DFT results

compound; symmetry; case; theory; remark; computed bandgap [eV]; lab value
tetragonal AuAg₂Zn; P4/mmm, no. 123; on the lattice of AuCu2Zn; DFT-LDA; -; 0.00; -
monoclinic ordered Si₀.₅Ge₀.₃₇₅Sn₀.₁₂₅; Cm, no. 8; -2% biaxial strain in the (001) plane; HSE06 hybrid DFT; doubtful; 0.33; -
C; Fd-3m; +3.38% shear strain between [001] and [110]; r2SCAN meta-GGA; -; 4.27; unstrained C (diamond, Fd-3m): band gap = 5.45 eV
Ra2YBiO6; C2/m; -; DFT-LDA; -; 2.04; -
NbSiAs; P4/nmm; -; HSE03; -; 0.00; band gap = 0 eV (PbFCl type, a metal, no gap)
Sc3InN4; I4/mmm; -1% uniaxial strain along [001]; DFT-LDA; -; 0.56; -
tetragonal Ta₂Ir; I4/mmm, no. 139; on the lattice of Zr2Ir; r2SCAN meta-GGA; -; 0.00; -
tetragonal ordered Sn₀.₁₂₅Si₀.₈₇₅; I4̄2m, no. 121; -3% biaxial strain in the (001) plane; LMBJ; -; 0.68; -
PdSb2; Fm-3m; -; GGA-PBEsol; -; 0.00; PdSb2 (Pa-3): band gap = 0 eV (a metal, no gap)
tetragonal AgAlO₂; I4̄2d, no. 122; -; GLLB-SC; -; 2.27; AgAlO2 (Pna21): optical gap = 2.95 eV (at an unstated temperature, on a powder)
trigonal LaAuZnSb₂; P3m1, no. 156; -; HSE06 hybrid DFT; -; 0.20; -
orthorhombic MgCdZn₄O₆; Pmm2, no. 25; -; HSE06 hybrid DFT; -; 2.17; -
monoclinic Ni₄ZnSb; C2/m, no. 12; -; r2SCAN+rVV10; -; 0.00; -
Pb3SnS4; C2/m; -; AM05; -; 0.00; -
tetragonal ZrV₄Mo₃; P4/mmm, no. 123; -; GGA-PBEsol; -; 0.00; -
monoclinic Ti₂W₂C₃; C2/m, no. 12; -; HSE06 hybrid DFT; -; 0.00; -
orthorhombic ordered Sn₀.₂₅Si₀.₇₅; Cmcm, no. 63; -0.75% biaxial strain in the (100) plane; HSE06 hybrid DFT; -; 0.00; -
tetragonal BeHgGeS₄; I4̄, no. 82; on the lattice of BeHgGeSe4; HSE06 hybrid DFT; -; 2.14; -
Al2B4N3P3; C222; +1.5% uniaxial strain along [100]; HSE06 hybrid DFT; doubtful: the step to a band edge, which was taken from another method's bands, may not hold here; 1.15; -
orthorhombic TiNbSi₄; F222, no. 22; -; DFT-LDA; -; 0.00; -
rhombohedral HfNb₄; R3̄m, no. 166; on the lattice of TiNb4; HSE06 hybrid DFT; -; 0.00; -
orthorhombic Ba₂PtO₄; Cmmm, no. 65; -; evGW0@r2SCAN; -; 2.01; -
orthorhombic Nb₅Ni; Cmmm, no. 65; +2% biaxial strain in the (001) plane; GGA-PBEsol; -; 0.00; -
monoclinic NaTlCdTe₂; C2/m, no. 12; -; HSE06 hybrid DFT; -; 1.71; -
AcLu3O4Se2; Cm; -; r2SCAN meta-GGA; -; 2.32; -
triclinic TlTeS; P1, no. 1; +1.5% biaxial strain in the (001) plane; DD-r2SCANH; -; 1.65; -
orthorhombic CaCdCu₄O₆; Pmm2, no. 25; -; PBEsol+DMFT; -; 1.94; -
YNbAl4; F-43m; -; r2SCAN meta-GGA; -; 0.00; -
Cs2Al2As2S; C2/m; -; HSE06 hybrid DFT; -; 2.30; -
trigonal RbCdTlCl₆; P312, no. 149; -; GW (G₀W₀@HSE06); -; 5.27; -
Ca2O2Cl3; C2/m; -2% uniaxial strain along [100]; GGA-PBEsol; -; 0.00; -
monoclinic H₄CrO₂Br₂; C2/m, no. 12; -; HSE06 hybrid DFT; doubtful: it relaxed to a cell whose proportions differ from the given one's by over 8%; 3.22; -